1. AgAl3Sb2Te2 in P-4m2, No. 115: r2SCAN+rVV10 enthalpy of formation -0.3 eV/atom
2. FePd3 in Pmmn: r²SCAN enthalpy of formation -0.1 eV/atom; vs observed: FePd3 (Pm-3m): formation enthalpy -63.99 kJ/mol (high-temperature direct synthesis calorimetry)